α-NiS [P63/mmc] by PBE => average volume per atom 13.4 Å^3/atom [expt.: volume 13.60 Å³/atom (diffraction)]
ZrAgCuAl [P4mm] by PBEsol => D_calc 7.451 g cm⁻³, mean NN distance 2.665 Å, lattice constant a 3.049 Å, unit-cell parameter c 6.943 Å, ⟨d⟩ from the Zr site to its 12 NNs 2.984 Å